According to DFT-HSE06, tetragonal MgZnSe2 in P-4m2, no. 115 (+0.75% [100]/[001] shear strain) has a theoretical smallest valence-to-conduction band gap at the same k-point of 2.902 eV.
According to DFT-PBEsol, AlInWO6 in P312 (+2% biaxial strain in the (10-10) plane, other dimensions held) has a theoretical smallest valence-to-conduction band gap at the same k-point of 2.370 eV.
At the DFT-HSE06 level, hexagonal RbScO2 in P63/mmc, no. 194 (uniaxial strain ∥ [1-100]: +1%) shows a theoretical smallest valence-to-conduction band gap at the same k-point of 5.524 eV, an energy difference ΔE with respect to the unstrained lattice of 0.907 meV per atom and a uniaxial stress (tension positive) of 1.980 GPa.
According to HISS+SOC, triclinic AgInCl3Br in P1, no. 1 has a theoretical smallest valence-to-conduction band gap at the same k-point of 4.417 eV.
At the r2SCAN+D3(BJ)+SOC level, rhombohedral K2BaSnI6 in R3, no. 146 (uniaxial strain ∥ [11-20]: -0.8%) shows a theoretical smallest valence-to-conduction band gap at the same k-point of 2.998 eV.
At the r2SCANh+SOC level, monoclinic HfZrGe2O8 in Cm, no. 8 (at p = 10 GPa) shows a theoretical smallest valence-to-conduction band gap at the same k-point of 5.721 eV.
According to PBE0, orthorhombic Ag2CdHfSe2Te2 in Fmm2, no. 42 has a theoretical smallest valence-to-conduction band gap at the same k-point of 2.365 eV.
At the DFT-r2SCAN level, rhombohedral NaAg2ScCl6 in R-3, no. 148 (uniaxial strain ∥ [1-100]: +2%) shows a theoretical smallest valence-to-conduction band gap at the same k-point of 3.408 eV.
At the DFT-HSE06 level, RaSrPd2O6 in P3m1 shows a theoretical smallest valence-to-conduction band gap at the same k-point of 3.588 eV.
According to DFT-HSE06, triclinic Hg2InAlI4 in P1, no. 1 ((001) plane strained biaxially by +2.25%) has a theoretical smallest valence-to-conduction band gap at the same k-point of 2.921 eV.
At the M06 level, BaZrS3 in Cmmm shows a theoretical smallest valence-to-conduction band gap at the same k-point of 2.279 eV. When BaZrS3 (Pnma) is measured, the band gap is 1.92 eV (single crystal, 295 K, band-to-band photoluminescence).
At the evGW0@r2SCAN level, Sr2Ca4TeSe5 in C2 (+2.25% shear strain between [100] and [010]) shows a theoretical smallest valence-to-conduction band gap at the same k-point of 4.320 eV.